Computed values

formula & symmetry & system & functional & remark & result & experiment \\
\hline
In$_{2}$PBi & R3m, No. 160 & - & PBEsol+D3(BJ) & doubtful: it includes the strain energy of another functional's geometry & enthalpy of formation 0.08 eV/atom & - \\
Ni$_{2}$CoPd & P-6m2, No. 187 & - & rSCAN & - & D(E) averaged from about 0.2 eV below to about 0.2 eV above E$_{F}$ 1.080 states/eV per atom; ⟨v$_{F}$⟩ 3.180 10⁵ m/s; spin polarisation of the electronic states near the Fermi level -70.01 %; largest on-site spin moment 2.038 Bohr magnetons & - \\
CsCuF$_{2}$ & R-3m, No. 166 & - & PBEsol+U & - & electron band mass 0.43 m₀ & - \\
BiVSe4 & Cm & - & PBE+D3(BJ) & - & average volume per atom 23.1 Å^3/atom & - \\
FePt & Pm-3m & on the lattice of FeCo & DFT (PBEsol) & - & D(E) averaged from about 0.2 eV below to about 0.2 eV above E$_{F}$ 1.364 states/eV per atom; ⟨v$_{F}$⟩ 3.715 10⁵ m/s; spin polarisation of the electronic states near the Fermi level -43.74 %; largest on-site spin moment 2.424 Bohr magnetons & unstrained FePt (P4/mmm): ordered moment = 2.8 μB (for Fe) \\
Cr$_{4}$CN$_{3}$ & Pm-3m, No. 221 & at 7.5 gigapascals & r2SCAN meta-GGA & doubtful & longitudinal wave speed c$_{L}$ in a polycrystal 9.020 km s⁻¹; isotropic aggregate V$_{S}$ 5.220 km s⁻¹; θ$_{D}$ from elastic constants 834.7 K & - \\
PbSnO2 & P4/nmm & +0.8% biaxial strain in the (001) plane & HSE06@PBE & - & computed energy gap 1.38 eV & - \\
Gd2NiAlO6 & P4/mmm & at 4.5 GPa & DFT (PBE) & doubtful & largest on-site spin moment 6.764 Bohr magnetons & - \\
PbSi$_{7}$C$_{8}$ & P3m1, No. 156 & +1.5% strain along [0001], no Poisson relaxation & r2SCAN meta-GGA & - & computed minimum vertical band gap 0.886 eV & - \\
BiVTe4 & P2/m & - & MACE-MPA-0 (machine-learned potential) & doubtful: it includes the strain energy of another functional's geometry & enthalpy of formation -0.18 eV/atom & - \\
wurtzite aluminum nitride & P6$_{3}$mc, No. 186 & (0001)-plane biaxial strain: +3%, cell clamped out of plane & r2SCAN+D4 & - & wavenumber of the lowest-lying optical phonon at the Brillouin zone centre (negative if imaginary) 255.5 cm^-1; ⟨ε$_{∞}$⟩ 4.291 & unstrained AlN (P63mc): electronic permittivity = 4.6 \\
Fe2GaSb & Pmn21 & - & DFT (PBEsol) & - & D(E) averaged from about 0.2 eV below to about 0.2 eV above E$_{F}$ 0.648 states/eV per atom; spin polarisation of the electronic states near the Fermi level -26.33 %; largest on-site spin moment 2.014 Bohr magnetons & - \\
β-gallium nitride & - & - & LDA (VWN) & - & computed energy gap 1.78 eV & band gap = 3.23 eV (zincblende, direct, modulated photoreflectance) \\
L12 NbRu$_{3}$ & Pm-3m, No. 221 & at 2.5 gigapascals & DFT (PBE) & - & D(E) averaged from about 0.2 eV below to about 0.2 eV above E$_{F}$ 1.071 states/eV per atom; ⟨v$_{F}$⟩ 5.064 10⁵ m/s & - \\
LuCr$_{3}$Fe$_{4}$O$_{12}$ & C2/m, No. 12 & - & PBE+U & - & magnetic moment per atom 0.15 Bohr magnetons per atom & - \\
Na$_{6}$O$_{2}$BrI & P4/mmm, No. 123 & - & DFT (PBE) & - & computed energy gap 1.93 eV & - \\